Simulation summary

PET-MAD-S 1.6 (machine-learned potential) predicts that monoclinic Pt₆Si₅ [P2₁/m, no. 11] ([010] axis strained uniaxially by -3%) has an average volume per atom of 15.3 Å³/atom.
SevenNet-0 (machine-learned potential) gives trigonal Cr₂NbC₃ [P-3m1, no. 164] an enthalpy of formation of -0.09 eV atom⁻¹.
PBEsol gives trigonal CoAg [P3m1, no. 156] (spin-unpolarized) an electronic density of states near the Fermi level (within about 0.2 eV) of 1.895 states/eV per atom, a mean magnitude of the group velocity on the Fermi surface of 1.624 10⁵ m/s and a total energy with respect to the ferromagnetically initialised solution of 291.0 meV per Co atom.
PBE predicts that hexagonal LuPtSn [P-62m, no. 189] (under biaxial strain of +2% in the (0001) plane) has an electronic density of states near the Fermi level (within about 0.2 eV) of 0.350 states/eV per atom, an E_strained − E_unstrained of 5.067 meV/atom and a direction-averaged in-plane stress σ_ip (positive for tension) of 1.815 GPa.
PBE+D3(BJ) gives Se [P3121] (+3% biaxial strain in the (0001) plane, other dimensions held) a calculated VBM–CBM gap of 0.61 eV. Experimentally, unstrained Se (grey (trigonal), P3121) has a band gap of 1.8 eV.
PBEsol gives hexagonal Hf₆AlSiC₄ [P-6m2, no. 187] a D_calc of 11.06 g cm⁻³, an average nearest-neighbor distance of 2.358 Å, a unit cell dimension a of 3.272 Å, a unit cell dimension c of 19.02 Å and a first-shell ⟨d⟩ at the Hf site of 2.282 Å.
PBEsol predicts that tetragonal RbInClBr [P4mm, no. 99] has a m_h* (harmonic average over directions) of 1.138 m_0.
LDA gives cubic metallic lead [Fm-3m, no. 225] an electronic density of states near the Fermi level (within about 0.2 eV) of 0.494 states/eV per atom, a mean magnitude of the group velocity on the Fermi surface of 14.15 10⁵ m/s, an intraband plasma frequency ω_p (isotropic average) of 9.415 eV and a bulk resistivity × MFP, directional mean of 8.035 10⁻¹⁶ Ω m². Measurements on it find a plasma energy of 7.36 eV (Drude fit by eye to infrared optical constants).
SevenNet-0 (machine-learned potential) gives trigonal Ga₂PAs [P3m1, no. 156] an average volume per atom of 22.2 Å³/atom.
vdW-DF-C09 gives rhombohedral bismuth arsenide [R3m, no. 160] (at the lattice parameters of BiSb) a lowest zone-centre optic mode frequency (negative when imaginary) of 90.90 cm-1.
SCAN gives hexagonal gallium(III) phosphide an elastic Debye temperature θ_D of 444.8 K. Experiment gives GaP (cubic, F-43m) a Debye temperature of 445 K (300 K).
PET-OMAD-S (machine-learned potential) predicts that ferroelectric LN (under biaxial strain of +2.4% in the (10-10) plane) has an E_strained − E_unstrained of 8.539 meV/atom and a direction-averaged in-plane stress σ_ip (positive for tension) of 5.166 GPa.
HSEsol predicts that trigonal SiGe [P3m1, no. 156] has a calculated minimum direct band gap of 1.181 eV.
PBE gives hexagonal DyFe₃BC₂ [P6₃mc, no. 186] an average volume per atom of 11.3 Å³/atom.
PBEsol gives HfTaC2 [P4/mmm] an elastic Debye temperature θ_D of 584.4 K.
HSE06 gives Cs2InScBr6 [Fm-3m] a calculated minimum direct band gap of 3.025 eV.
PET-OMat-S (machine-learned potential) gives tetragonal Ti₂RuAl₃ [I-4m2, no. 119] an average volume per atom of 15.7 Å³/atom.
PBEsol predicts that monoclinic HfZr₃N₄ [C2/m, no. 12] ([100] axis strained uniaxially by -2.4%) has an electronic density of states near the Fermi level (within about 0.4 eV) of 0.299 states/eV per atom, an E_strained − E_unstrained of 8.209 meV/atom and a σ_uniaxial (tensile > 0) of -9.493 GPa.
LDA gives trigonal LiMgAlF₆ [P-31c, no. 163] an effective mass of electrons of 0.56 m_0.
HSE06@PBE predicts that trigonal Y₂ZnSe₄ [P3m1, no. 156] (at 1.5 GPa) has a calculated minimum direct band gap of 1.234 eV.
SevenNet-l3i5 (machine-learned potential) gives tetragonal InGaN₂ [P-4m2, no. 115] ([001] axis strained uniaxially by +3%) an average volume per atom of 13.9 Å³/atom.
GFN1-xTB (tight binding) gives lonsdaleite silicon ([0001] axis strained uniaxially by +1.6%) a m_h* (harmonic average over directions) of 0.382 m_0, an E_strained − E_unstrained of 2.652 meV/atom and a σ_uniaxial (tensile > 0) of 2.398 GPa. Experiment gives unstrained Si (Fd-3m) a hole mass of 0.49 m_e (300 K).
PET-MAD-S 1.6 (machine-learned potential) predicts that orthorhombic Ca₂AgSn [Amm2, no. 38] (remark: doubtful: it relaxed to a cell whose proportions differ from the given one's by over 8%) has an average volume per atom of 28.5 Å³/atom.
PBEsol gives cubic SiGe₇ [P-43m, no. 215] a lowest zone-centre optic mode frequency (negative when imaginary) of 70.57 cm-1.
r2SCAN predicts that monoclinic barium dititanate [C2/m, no. 12] has a m_h* (harmonic average over directions) of 3.639 m_0.
r2SCAN gives monoclinic TaNb₃Si₃Ge [Pm, no. 6] ([001] axis strained uniaxially by -1.2%) an electronic density of states near the Fermi level (within about 0.2 eV) of 0.348 states/eV per atom, an E_strained − E_unstrained of 1.239 meV/atom and a σ_uniaxial (tensile > 0) of -2.180 GPa.
PBEsol predicts that SiWO5 [I4mm] (at 20 GPa) has an average volume per atom of 13.2 Å³/atom.
GW (G0W0@PBE) predicts that BeZnO2 [P3m1] has a calculated minimum direct band gap of 4.056 eV.
PBEsol predicts that monoclinic GeSi₃ [P2/m, no. 10] has a unit cell dimension a of 6.393 Å, a b-axis lattice constant of 3.878 Å, a unit cell dimension c of 6.693 Å, a D_calc of 3.140 g cm⁻³, an average nearest-neighbor distance of 2.361 Å and an angle β between the conventional lattice vectors a and c of 90.01 °.
LDA predicts that hexagonal AlB₂As₃ [P-6m2, no. 187] has an electronic density of states near the Fermi level (within about 0.4 eV) of 0.264 states/eV per atom.
revTPSS gives trigonal MgCd₂S₂Se [P3m1, no. 156] (remark: doubtful: it includes the strain energy of another functional's geometry) an enthalpy of formation of -0.83 eV atom⁻¹.
GFN1-xTB (tight binding) predicts that trigonal WMoS₄ [P-3m1, no. 164] (under biaxial strain of +1% in the (0001) plane) has an average volume per atom of 17.6 Å³/atom.